When ordered MoSe1.5Te0.5 in P3m1 ((0001) biaxial strain, ε∥ = -1.5%) is calculated with rev-vdW-DF2, the calculated largest Eg near the Fermi energy is 0.595 eV and the calculated occupied-unoccupied gap is 0.595 eV. In the lab, MoSe1.5Te0.5 (alloy, P63/mmc) shows an optical gap of 1.42 eV (1 layer, photoluminescence peak).
When the (110) PtLi2Sb surface in F-43m (9.0-Å-thick slab) is calculated with PBEsol, the average DOS within approximately ±0.2 eV of the Fermi level is 0.308 states/eV per atom.
When Pb substituting for In (site 2 of 3) in In3Al2P4As in Cm (1 in 9) is calculated with PBEsol, the calculated largest Eg near the Fermi energy is 0.692 eV and the calculated occupied-unoccupied gap is 0.000 eV.
When Al_{Si} (site 4 of 6) in Ti2ZrHfSi8 in C2 (1/24 substitution) is calculated with r²SCAN, the unit-cell edge length a is 3.612 Å, the unit-cell edge length b is 14.16 Å, the unit cell dimension c is 7.225 Å, the mean dopant–neighbour distance over the 8 closest atoms is 2.677 Å and the relative change in mean atomic volume is 0.354 %.